ordered Mg0.5Zn0.5Se in #1, substitutional In on the Zn site (site 2 of 3), 1 out of 6 | r²SCAN | unit cell dimension a: 4.175 angstrom | b: 6.709 angstrom | cell length c: 11.04 angstrom | average distance from the impurity site to the 4 nearest atoms: 2.744 angstrom | relative variation of the volume per atom: 3.421 %
BaN3Cl in #11 | HSE06 | unit cell dimension a: 5.605 angstrom | b: 4.531 angstrom | cell length c: 7.915 angstrom | density: 3.619 g/cm^3 | average nearest-neighbor distance: 1.918 angstrom | conventional-cell β: 101.3 degrees
K5CuSb2 in #166 | r²SCAN | unit cell dimension a: 5.941 angstrom | cell length c: 28.10 angstrom
AgIn3As2S2 in #115, substitutional Se on the As site, 1 out of 8 | r²SCAN | unit cell dimension a: 4.249 angstrom | cell length c: 11.90 angstrom | average distance from the impurity site to the 4 nearest atoms: 2.738 angstrom | relative variation of the volume per atom: 1.221 %
L10 VIr in #123, substitutional As on the Ir site, 1 out of 16 | r²SCAN | unit cell dimension a: 2.718 angstrom | cell length c: 3.696 angstrom | average distance from the impurity site to the 12 nearest atoms: 2.721 angstrom | relative variation of the volume per atom: 0.078 %
Co8Ga in #139, substitutional Zn on the Co site (next to 11 Co and 1 Ga), 12.5% Zn doping | PBEsol | unit cell dimension a: 7.509 angstrom | cell length c: 3.483 angstrom | average distance from the impurity site to the 12 nearest atoms: 2.508 angstrom | relative variation of the volume per atom: 2.360 %
AlB2PAs2 in #44, substitutional Si on the As site, 1 out of 18 | r²SCAN | unit cell dimension a: 3.499 angstrom | b: 10.57 angstrom | cell length c: 5.103 angstrom | average distance from the impurity site to the 3 nearest atoms: 2.069 angstrom | relative variation of the volume per atom: -0.323 %
KCaAs in #129 | r²SCAN | unit cell dimension a: 5.110 angstrom | cell length c: 7.680 angstrom
Ga3N2As in #156 | r²SCAN | unit cell dimension a: 3.440 angstrom | cell length c: 17.17 angstrom
Bi5SbSe2Te7 in P1 | r2SCAN+D3(BJ) | unit cell dimension a: 4.311 angstrom | b: 11.42 angstrom | cell length c: 11.48 angstrom
In5Ga2P6As in #160 | PBEsol | unit cell dimension a: 4.089 angstrom | cell length c: 70.33 angstrom
ordered In0.75Ga0.25P0.75As0.25 in #38, substitutional Zn on the Ga site, 1 out of 4 | r²SCAN | unit cell dimension a: 4.131 angstrom | b: 8.263 angstrom | cell length c: 11.68 angstrom | average distance from the impurity site to the 4 nearest atoms: 2.437 angstrom | relative variation of the volume per atom: -0.216 %
ordered Ta0.375Nb0.625P in #1 | r²SCAN | unit cell dimension a: 4.715 angstrom | b: 6.180 angstrom | cell length c: 9.430 angstrom
NaCN4H3O in #51 | HSE06+D3 | unit cell dimension a: 6.324 angstrom | b: 5.793 angstrom | cell length c: 5.584 angstrom | density: 1.787 g/cm^3 | average nearest-neighbor distance: 1.272 angstrom | average interlayer spacing: 5.584 angstrom [experiment: a = 6.45, b = 5.868, c = 5.624 Å (diffraction, on the paper's own axes)]
silicon(IV) sulfide (SiS2) in #14, substitutional Se on the Si site, 1 out of 12 | r2SCAN+D3(BJ) | unit cell dimension a: 6.234 angstrom | b: 7.841 angstrom | cell length c: 5.842 angstrom | average distance from the impurity site to the 4 nearest atoms: 2.373 angstrom | relative variation of the volume per atom: 2.385 %
Mo2Cr3Fe in #166 | PBEsol | unit cell dimension a: 4.669 angstrom | cell length c: 11.82 angstrom
In2BiSe4 in Imma, Pb substituting for In (6-fold site), 1 in 8 | r²SCAN | unit cell dimension a: 8.392 angstrom | b: 8.441 angstrom | cell length c: 11.84 angstrom | average distance from the impurity site to the 6 nearest atoms: 3.048 angstrom | relative variation of the volume per atom: 1.159 %
YPtNi in #157, substitutional Pd on the Ni site (next to 6 Pt and 3 Y), 1 out of 9 | PBEsol | unit cell dimension a: 6.791 angstrom | cell length c: 3.896 angstrom | average distance from the impurity site to the 9 nearest atoms: 2.683 angstrom | relative variation of the volume per atom: 1.526 %
AsSeCl, 2D form | PBEsol | unit cell dimension a: 3.690 angstrom | thickness between the outermost atoms: 3.068 angstrom
magnesium monoxide (MgO) in #156, substitutional Cl on the O site (site 4 of 6), 1 out of 24 | r²SCAN | unit cell dimension a: 3.299 angstrom | cell length c: 15.62 angstrom | average distance from the impurity site to the 4 nearest atoms: 2.382 angstrom | relative variation of the volume per atom: 3.511 %
ZrGa2-type TiAl2, substitutional Ru on the Al site (site 1 of 3), 1 out of 24 | r²SCAN | unit cell dimension a: 3.912 angstrom | b: 12.03 angstrom | cell length c: 3.984 angstrom | average distance from the impurity site to the 12 nearest atoms: 2.753 angstrom | relative variation of the volume per atom: -0.582 %
W4Ni3 in #8 | r²SCAN | unit cell dimension a: 11.74 angstrom | b: 2.643 angstrom | cell length c: 6.659 angstrom | density: 15.72 g/cm^3 | average nearest-neighbor distance: 2.586 angstrom | conventional-cell β: 111.2 degrees
HfNbN in #129 | r²SCAN | unit cell dimension a: 3.285 angstrom | cell length c: 7.813 angstrom | density: 11.24 g/cm^3 | average nearest-neighbor distance: 2.199 angstrom | ⟨d_NN⟩ for Nb: 2.220 angstrom
LaZnAl in #129, substitutional Ga on the Al site, 1 out of 8 | r²SCAN | unit cell dimension a: 4.363 angstrom | cell length c: 7.420 angstrom | average distance from the impurity site to the 4 nearest atoms: 2.678 angstrom | relative variation of the volume per atom: 0.016 %
Sr2Zn3InAl4 in #21, substitutional Ni on the Zn site (4-fold site), 1 out of 9 | r²SCAN | unit cell dimension a: 6.135 angstrom | b: 6.155 angstrom | cell length c: 11.29 angstrom | average distance from the impurity site to the 4 nearest atoms: 2.509 angstrom | relative variation of the volume per atom: -1.099 %
NbRh2Al, (110) film, about 8 Å thick | PBEsol | unit cell dimension a: 4.063 angstrom | b: 6.906 angstrom | average nearest-neighbor distance: 2.580 angstrom | thickness between the outermost atoms: 6.393 angstrom
Cr3GaN in #166, substitutional Hg on the Ga site, 1 out of 7 | r²SCAN | unit cell dimension a: 5.382 angstrom | cell length c: 6.595 angstrom | average distance from the impurity site to the 12 nearest atoms: 2.756 angstrom | relative variation of the volume per atom: 0.997 %
ordered MoS0.75Se0.25Te in #156, substitutional Sb on the Te site (site 1 of 4), 1 out of 12 | r2SCAN+rVV10 | unit cell dimension a: 3.349 angstrom | average distance from the impurity site to the 3 nearest atoms: 2.787 angstrom | relative variation of the volume per atom: -0.473 %
iridium (Ir), substitutional Co, 1 out of 27 | PBEsol | unit cell dimension a: 3.822 angstrom | average distance from the impurity site to the 12 nearest atoms: 2.686 angstrom | relative variation of the volume per atom: -0.876 %
CoPdZn2 in P4/mmm | r²SCAN | unit cell dimension a: 2.928 angstrom | cell length c: 5.907 angstrom | density: 9.707 g/cm^3 | average nearest-neighbor distance: 2.508 angstrom | minimum interatomic distance: 2.470 angstrom
SrMg6Ga2 in #123 | r²SCAN | unit cell dimension a: 4.546 angstrom | cell length c: 10.22 angstrom
ReSi5N8 in P1, far pair | HSE06 | unit cell dimension a: 5.733 angstrom | b: 7.865 angstrom | cell length c: 7.877 angstrom | minimum Re–Re separation: 4.569 angstrom